- scandium antimonide in P63/mmc, #194: HSE06 formation energy -1.14 eV per atom [observed: ScSb (Fm-3m): formation enthalpy = -224 kJ/mol (298 K, direct synthesis calorimetry)]
- intermetallic CaCuBi in F-43m, #216: PBEsol formation energy -0.49 eV per atom
- Mg4CuO5 in Immm: MACE-MPA-0 (machine-learned potential) formation energy -2.36 eV per atom
- pre-perovskite PbTiO3 in I4/m: WC (remark: doubtful: it includes the strain energy of another functional's geometry) formation energy -2.36 eV per atom [observed: PbTiO3 (distorted CaTiO3 type, P4mm): formation enthalpy = -286.5 kcal/mol (298 K)]
- InScPo2 in P-3m1, #164: HSE06 (remark: doubtful: it includes the strain energy of another functional's geometry) formation energy -0.77 eV per atom
- ordered YSe0.8S0.2 in I4/mmm, #139: OFR2 (remark: doubtful: it includes the strain energy of another functional's geometry) formation energy -1.96 eV per atom
- Sc6BC in P2/m, #10: OFR2 (remark: doubtful: it includes the strain energy of another functional's geometry) formation energy -0.19 eV per atom
- strontium zirconium titanium oxide Sr2ZrTiO6 in C2/m, #12: optB88-vdW (remark: doubtful: it includes the strain energy of another functional's geometry) formation energy -3.57 eV per atom
- iridium tin telluride IrSnTe4 in P2/m, #10: RPA@r²SCAN formation energy -0.25 eV per atom
- Cu2AlInO4 in R-3m: HSE06 formation energy -1.59 eV per atom
- Mn2Pd4InBi in R-3m: PBEsol formation energy -0.23 eV per atom
- YAl3O6 in R-3: PBEsol formation energy -3.11 eV per atom